Within SevenNet-l3i5 (machine-learned potential), rhombohedral Ni<sub>3</sub>Co<sub>2</sub>Si<sub>10</sub> in R-3m, no. 166 is found to have a compression modulus of 166 GPa.
Within GGA-PBEsol, monoclinic AgS in C2/c, no. 15 (-2.4% biaxial strain in the (001) plane, other dimensions held) is found to have a N(E) within ~0.2 eV of E<sub>F</sub> of 0.368 states/eV per atom, an average electron speed at the Fermi level of 5.859 10⁵ m/s, a strain energy per atom of 10.48 meV atom⁻¹ and an average in-plane stress (σ<sub>xx</sub> + σ<sub>yy</sub>)/2 (tensile > 0) of -3.799 GPa.
Within GGA-PBEsol, tetragonal Zn<sub>3</sub>CaO<sub>4</sub> in I-42m, no. 121 is found to have a frequency of the lowest Γ-point optical mode (negative values denote imaginary frequencies) of 138.1 cm-1, a ⟨ε<sub>∞</sub>⟩ of 4.401 and an orientationally averaged refractive index in the long-wavelength limit of 2.098.
Within GFN1-xTB (tight binding), trigonal TaSi<sub>5</sub>C<sub>6</sub> in P3m1, no. 156 (+3% biaxial strain in the (0001) plane) is found to have a N(E) within ~0.4 eV of E<sub>F</sub> of 0.217 states/eV per atom, a strain energy per atom of 27.01 meV atom⁻¹ and an average in-plane stress (σ<sub>xx</sub> + σ<sub>yy</sub>)/2 (tensile > 0) of 11.79 GPa.
Experimentally, Sn2Pt (Fm-3m) has a volume of 22.19 Å³/atom (diffraction). fluorite-type Sn<sub>2</sub>Pt was studied in GGA-PBEsol, where its volume per atom equals 22 Å³ per atom.
Within GGA-PBE, ZnCdCu2F8 in Cmme (remark: doubtful) is found to have a reciprocal of the direction-averaged inverse hole effective mass of 1.980 m0.
monoclinic GaAgLa<sub>4</sub>O<sub>8</sub> in C2/m, no. 12 was studied in GGA-PBEsol, where its volume per atom equals 15 Å³ per atom.
Within PET-OMAD-S (machine-learned potential), wurtzite SiGe in P6<sub>3</sub>mc, no. 186 is found to have a volume per atom of 21 Å³ per atom.
Within GGA-PBEsol, pyrochlore cadmium pyroantimonate (on the lattice of Cd2Os2O7) is found to have an avg. NN distance r<sub>NN</sub> of 2.024 angstrom and an average distance from the Sb site to its 6 nearest neighbors of 1.958 angstrom.
orthorhombic MoW in Ama2, no. 40 was studied in r²SCAN, where its unit cell dimension a equals 5.061 angstrom, its b equals 7.127 angstrom, its c-axis length equals 7.129 angstrom, its D<sub>calc</sub> equals 14.45 g/cc, its avg. NN distance r<sub>NN</sub> equals 2.596 angstrom and its shortest W–neighbor distance in the first coordination shell equals 2.519 angstrom.
monoclinic Ag<sub>2</sub>Li in P2/m, no. 10 (+1.5% uniaxial strain along [010]) was studied in DFT-LDA, where its volume per atom equals 15 Å³ per atom.
When Al2GaN3 (alloy, P63mc) is measured, the band gap is 4.87 eV (film, optical transmittance and reflectance). Within PBE0@PBE, trigonal Al<sub>2</sub>GaN<sub>3</sub> in P3m1, no. 156 (+1% biaxial strain in the (0001) plane, other dimensions held) is found to have a calculated E<sub>g</sub>^dir of 4.847 eV.